Computed values

Formula	Space group	Case	Functional	Remark	Result	observed
Ge3Si2C	#156	(10-10) in-plane biaxial strain of -2%	GGA-PBEsol	-	DOS near E_F (about ±0.4 eV) 0.148 states/eV per atom; total energy per atom referenced to zero strain 9.524 meV atom⁻¹; mean in-plane normal stress in the tension-positive convention -4.289 GPa	-
Fe2Pd9Bi	#139	ordered I4/mmm structure with 67% unlike-atom pairs	SevenNet-l3i5 (machine-learned potential)	not the ground state	isotropic aggregate V_S 2.286 km s⁻¹; Debye temperature Θ_D from the average sound velocity 305.8 K	-
terbium sesquioxide	#164	(0001) in-plane biaxial strain of +1%	GGA-PBEsol	-	cell volume per atom 13.5 Å^3/atom	unstrained Tb2O3 (C2/m): volume = 14.19 Å³/atom (diffraction)
Ta9Cu	#65	-	GGA-PBEsol	-	cell volume per atom 17.1 Å^3/atom	-
C2H9N4Se4P	Cc	-	rVV10	-	average Se-site bond length (first coordination sphere) 2.016 Å	-
C16H10HgN4O2	#2	-	HSE06+D3(BJ)	doubtful: the cell isn't fully relaxed	calculated direct gap E_g,dir 2.889 eV; hole conductivity effective mass (directional harmonic mean) 1.553 mₑ	-
Be8HfTa3	#69	-	GGA-PBEsol	-	DOS near E_F (about ±0.4 eV) 0.355 states/eV per atom	-
CdSn2ZnO4	#44	-	HSE06+D3	-	cell volume per atom 17.0 Å^3/atom	-
RbInBiH	P3m1	on the lattice of CsInBiH	r2SCAN+rVV10	doubtful: the gap is so narrow that the bands may be crossed or inverted	calculated direct gap E_g,dir 0.128 eV	-
Ta3TiMo2Pt2	#107	-	EAM (force field)	-	cell volume per atom 16.9 Å^3/atom	-
MgZnSe2	R3m	+1.6% biaxial strain in the (10-10) plane	r2SCAN meta-GGA	-	hole conductivity effective mass (directional harmonic mean) 0.415 mₑ; total energy per atom referenced to zero strain 3.677 meV atom⁻¹; mean in-plane normal stress in the tension-positive convention 1.489 GPa	-
Mo2TaNbAs6	#8	-	HSE06 hybrid DFT	-	calculated energy band gap 0.00 eV	-